Formula & Symmetry & Functional & Remark & B/G & Speed of longitudinal sound waves [km/s] & Transverse speed of sound [km/s] & Average sound speed v_avg [km/s] & T_D [K] & Minimum lattice thermal conductivity [W m⁻¹ K⁻¹] & expt. \\
\hline
AlGaPtRu & Pmmm & DFT (r2SCAN) & metallic, and in good metals electrons carry most of the heat & 2.17 & 5.48 & 2.93 & 3.27 & 406 & 1.1 & - \\
Zn4MnSe5 & I-4 & r2SCAN+rVV10 & - & 2.56 & 4.38 & 2.22 & 2.49 & 261 & 0.61 & - \\
Ag4MgSc3 & P4/mmm & DFT (r2SCAN) & metallic, and in good metals electrons carry most of the heat & 2.52 & 4.48 & 2.28 & 2.56 & 283 & 0.69 & - \\
In2CuAsSe2 & I-4m2 & r2SCAN+rVV10 & - & 2.57 & 4.08 & 2.06 & 2.31 & 234 & 0.53 & - \\
C2H12F6N2Si & Pnnm & r2SCAN+rVV10 & - & 3.67 & 3.73 & 1.67 & 1.88 & 273 & 0.94 & - \\
TaW2MoB4 & Pmm2 & DFT (r2SCAN) & metallic, and in good metals electrons carry most of the heat & 1.60 & 6.74 & 3.94 & 4.36 & 593 & 1.7 & - \\
Al4ZnPd & I4_1/amd & DFT (r2SCAN) & metallic, and in good metals electrons carry most of the heat & 2.06 & 6.07 & 3.30 & 3.68 & 425 & 1.1 & - \\
NiTeO4 & P21/c & r2SCAN+U & - & 1.76 & 6.77 & 3.85 & 4.28 & 573 & 1.6 & - \\
AgPtLa4 & F-43m & DFT (r2SCAN) & metallic, and in good metals electrons carry most of the heat & 3.60 & 2.86 & 1.29 & 1.45 & 139 & 0.31 & - \\
YCuPb & P63mc & DFT (r2SCAN) & metallic, and in good metals electrons carry most of the heat & 1.51 & 4.04 & 2.40 & 2.65 & 280 & 0.62 & - \\
PdGeSe3 & C2/m & r2SCAN+rVV10 & - & 1.99 & 2.81 & 1.54 & 1.72 & 177 & 0.39 & - \\
Sc6AsN2S3 & C2/m & DFT (r2SCAN) & metallic, and in good metals electrons carry most of the heat & 1.40 & 7.52 & 4.54 & 5.02 & 593 & 1.5 & - \\
Co5Fe4 & I4/mmm & DFT (r2SCAN) & metallic, and in good metals electrons carry most of the heat & 1.77 & 6.40 & 3.64 & 4.04 & 536 & 1.5 & - \\
CdSe & R3m & r2SCAN+rVV10 & - & 3.81 & 3.61 & 1.59 & 1.80 & 175 & 0.41 & CdSe (P63mc): longitudinal speed of sound = 3.68 km/s (polycrystal, 295 K, ultrasonic pulse-echo), transverse speed of sound = 1.54 km/s (single crystal, 300 K, piezoelectrically active shear mode), mean speed of sound = 1.831 km/s (polycrystal, 295 K, ultrasonic pulse-echo), Debye temperature = 181 K \\
ZnGeO3 & C2/c & DFT (r2SCAN) & - & 2.11 & 5.52 & 2.98 & 3.32 & 442 & 1.3 & - \\
Y13Lu3O24 & P1 & DFT (r2SCAN) & - & 2.24 & 6.44 & 3.41 & 3.81 & 462 & 1.2 & - \\
Ni5Sc & F-43m & DFT (r2SCAN) & metallic, and in good metals electrons carry most of the heat & 2.01 & 6.15 & 3.36 & 3.75 & 485 & 1.4 & - \\
TiNb4Ge3 & I4/mcm & DFT (r2SCAN) & metallic, and in good metals electrons carry most of the heat & 1.96 & 6.17 & 3.40 & 3.78 & 443 & 1.1 & - \\
Pd9FeCr2 & P4/mmm & DFT (r2SCAN) & metallic, and in good metals electrons carry most of the heat & 2.83 & 4.90 & 2.40 & 2.69 & 328 & 0.90 & - \\
Al2Rh3Nb & P4/mmm & DFT (r2SCAN) & metallic, and in good metals electrons carry most of the heat & 1.87 & 6.55 & 3.66 & 4.07 & 503 & 1.3 & - \\
C6H18FeHgN4Sb2Se5 & P-1 & r2SCAN+rVV10 & - & 2.08 & 2.76 & 1.49 & 1.67 & 214 & 0.60 & - \\
Al2PtCo & Fm-3m & DFT (r2SCAN) & metallic, and in good metals electrons carry most of the heat & 2.03 & 5.59 & 3.05 & 3.40 & 429 & 1.2 & - \\
Zn7La2Ge & P-4m2 & DFT (r2SCAN) & metallic, and in good metals electrons carry most of the heat & 2.04 & 4.30 & 2.34 & 2.61 & 290 & 0.69 & - \\
V3Mo6Cr2 & C2/m & DFT (r2SCAN) & metallic, and in good metals electrons carry most of the heat & 1.96 & 6.24 & 3.44 & 3.83 & 468 & 1.2 & - \\
SnPt2Sb3 & Pm & DFT (r2SCAN) & metallic, and in good metals electrons carry most of the heat & 2.14 & 4.17 & 2.24 & 2.50 & 259 & 0.58 & - \\
CaAg4In & F-43m & DFT (r2SCAN) & metallic, and in good metals electrons carry most of the heat & 2.79 & 3.75 & 1.85 & 2.07 & 226 & 0.55 & - \\
Ga3Au4MgLa2 & P-4m2 & DFT (r2SCAN) & metallic, and in good metals electrons carry most of the heat & 3.29 & 3.56 & 1.66 & 1.87 & 200 & 0.50 & - \\
Ir2CaSrN2 & P-4m2 & DFT (r2SCAN) & metallic, and in good metals electrons carry most of the heat & 2.08 & 4.87 & 2.64 & 2.94 & 337 & 0.84 & - \\
SnIr2Si & Pmmn & DFT (r2SCAN) & metallic, and in good metals electrons carry most of the heat & 2.38 & 4.81 & 2.50 & 2.80 & 325 & 0.83 & - \\
ZrCo6Si4 & P-6m2 & DFT (r2SCAN) & metallic, and in good metals electrons carry most of the heat & 1.79 & 7.16 & 4.05 & 4.51 & 590 & 1.6 & - \\
MnRh4AuGa2 & P4/mmm & DFT (r2SCAN) & metallic, and in good metals electrons carry most of the heat & 2.88 & 5.01 & 2.44 & 2.74 & 336 & 0.94 & - \\
Ba2BN2Cl & I4132 & DFT (r2SCAN) & - & 3.35 & 4.03 & 1.86 & 2.10 & 222 & 0.54 & - \\